Computed values

compound & space group & case & method & cell volume per atom [Å3/atom] & measured \\
\hline
rock-salt MgS & Fm-3m & - & MACE-MPA-0 (machine-learned potential) & 18 & volume = 17.61 Å³/atom (diffraction) \\
zinc-blende ZnSe & - & - & MACE-MPA-0+D3(BJ) (machine-learned potential) & 23 & volume = 22.55 Å³/atom (diffraction) \\
rock-salt CdO & - & [111] axis strained uniaxially by +1.6% & PET-MAD-S 1.6 (machine-learned potential) & 13 & unstrained CdO (Fm-3m): volume = 12.94 Å³/atom (diffraction) \\
2H-Si & - & - & SCC-DFTB (tight binding) & 20 & Si (Fd-3m): volume = 20.02 Å³/atom (298 K, diffraction) \\
zinc-blende BP & No. 216 & biaxially strained by -1.5% in the (111) plane & PBEsol+D3(BJ) & 11 & unstrained BP (F-43m): volume = 11.77 Å³/atom (diffraction) \\
NbW & P4/nmm & 4 + 4 superlattice & PBEsol & 16 & - \\
ZnSiN$_2$ & No. 156 & - & PET-OMat-S (machine-learned potential) & 11 & - \\
tetragonal ZrO$_2$ & - & under an applied pressure of 2.5 GPa & LDA & 11 & ZrO2 (P42/nmc) at ambient pressure: volume = 11.13 Å³/atom (diffraction) \\
AlBN$_2$ & No. 156 & - & PBE & 8 & - \\
B3 ZnO & - & - & PBE & 12 & ZnO (P63mc): volume = 11.80 Å³/atom (diffraction) \\
Ru$_3$Al & No. 225 & - & MACE-MPA-0 (machine-learned potential) & 14 & - \\
KMgCl$_3$ & No. 221 & - & PET-OMAD-S (machine-learned potential) & 24 & - \\